Task: estimate the PBE+U result for half-Heusler NiGdSb.
Answer: maximum local spin moment 7.032 Bohr magnetons

Q: What does PBE+U give for V2CoMgO7 (C2)?
A: The maximum local spin moment is 2.670 Bohr magnetons.

Task: estimate the DFT (PBE) result for VTi2HfO8 (P2) (under uniaxial strain of -2% in the [010] direction).
Answer: maximum local spin moment 0.882 Bohr magnetons

Q: What does r2SCAN meta-GGA give for BiWVO6 (C2/m)?
A: The maximum local spin moment is 1.900 Bohr magnetons.

Q: What does HSE06 hybrid DFT give for V2Na2O3S3 (R3) (cell parameters taken from Na2Ta2O3S3)?
A: The maximum local spin moment is 1.447 Bohr magnetons.

Q: What does rSCAN give for Mn2CaAs2 (P-3m1)?
A: The maximum local spin moment is 4.028 Bohr magnetons.

Task: estimate the r2SCAN meta-GGA result for CrAg2F6 (P-3m1).
Answer: maximum local spin moment 2.710 Bohr magnetons

Q: What does revPBE give for ilmenite-type MnSnO3 (R-3)?
A: The maximum local spin moment is 4.564 Bohr magnetons.

Q: What does r2SCAN meta-GGA give for Ba2TiRuO6 (P4/mmm) (remark: doubtful)?
A: The maximum local spin moment is 1.415 Bohr magnetons.

Q: What does r2SCAN meta-GGA give for CeB3C3 (R3m)?
A: The maximum local spin moment is 0.706 Bohr magnetons.

Q: What does rSCAN give for delafossite CrAgO2 (R-3m)?
A: The maximum local spin moment is 2.882 Bohr magnetons.

Q: What does r2SCAN meta-GGA give for Co3CrBi4O12 (R3)?
A: The maximum local spin moment is 2.870 Bohr magnetons.

Q: What does DFT-LDA give for NiPS3 (C2/m) (under uniaxial strain of +0.5% in the [100] direction)?
A: The maximum local spin moment is 0.892 Bohr magnetons.
As measured, unstrained NiPS3 (monoclinic layered honeycomb, C2/m) has an ordered moment of 1.05 μB (for Ni, quoted from earlier experiment).

Q: What does DFT (PBE) give for Cu3Co (Cmmm) (+3% biaxial strain parallel to (001), zero out-of-plane strain)?
A: The maximum local spin moment is 1.489 Bohr magnetons.

Task: estimate the PBE+U result for Gd2Co2NiSi5 (C2/c).
Answer: maximum local spin moment 6.890 Bohr magnetons

Q: What does LAK give for FeTaO4 (P2/c)?
A: The maximum local spin moment is 4.189 Bohr magnetons.
In experiments on FeTaO4 (P42/mnm), the ordered moment is 2.96 μB (for Fe, 77 K).

Task: estimate the DFT-LDA result for NbFeLiO4 (Imma).
Answer: maximum local spin moment 3.333 Bohr magnetons

Q: What does PBE+U give for CuCoV2O7 (C2)?
A: The maximum local spin moment is 2.690 Bohr magnetons.

Q: What does DFT-LDA give for Mn2ZnO4 (Imma) (+1% biaxial strain parallel to (001))?
A: The maximum local spin moment is 4.488 Bohr magnetons.

Task: estimate the r2SCAN meta-GGA result for Mn3MgS4 (P-4m2).
Answer: maximum local spin moment 4.081 Bohr magnetons

Q: What does LAK give for ZrHfSrEuO6 (F-43m)?
A: The maximum local spin moment is 6.513 Bohr magnetons.

Task: estimate the PBE+U result for MnCs3O3 (P21/c).
Answer: maximum local spin moment 3.760 Bohr magnetons

Q: What does rev-vdW-DF2 give for FeCl2 (C2/m) (under uniaxial strain of +1.5% in the [010] direction) (remark: not the ground state)?
A: The maximum local spin moment is 3.447 Bohr magnetons.
Experimentally, unstrained FeCl2 (hexagonal, R-3m) has an ordered moment of 4.4 μB (for Fe, neutron diffraction).

Task: estimate the PBE+U result for Ta3Co2CsO10 (P4/mmm).
Answer: maximum local spin moment 2.740 Bohr magnetons

Q: What does r2SCAN meta-GGA give for V4ZrPb5O15 (Pmm2)?
A: The maximum local spin moment is 1.010 Bohr magnetons.

Q: What does HSE06 hybrid DFT give for ErCsSe4 (P4/nbm) (under uniaxial strain of +1.6% in the [001] direction) (remark: not the ground state)?
A: The maximum local spin moment is 2.998 Bohr magnetons.

Q: What does PBE+U give for Zn4Ni3Co5Eu3 (P63mc)?
A: The maximum local spin moment is 6.760 Bohr magnetons.

Q: What does DFT-LDA give for CdCl2-type NiCl2?
A: The maximum local spin moment is 1.406 Bohr magnetons.
Experiment gives NiCl2 (R-3m) an ordered moment of 2.11 μB (CdCl2 type, for Ni).

Q: What does DFT (PBE) give for RbMnBi (P4/nmm)?
A: The maximum local spin moment is 3.879 Bohr magnetons.
Experiment gives it an ordered moment of 4.24 μB (powder, for Mn, 4.2 K, neutron diffraction).

Q: What does HSE06 hybrid DFT give for VTe (Cmcm) (cell parameters taken from VSe)?
A: The maximum local spin moment is 2.217 Bohr magnetons.

Task: estimate the PBE+U result for NiBa2SbO6 (Fm-3m).
Answer: maximum local spin moment 1.800 Bohr magnetons

Q: What does DFT (PBE) give for IrRuNa4O6 (C2) (under 6 GPa)?
A: The maximum local spin moment is 1.506 Bohr magnetons.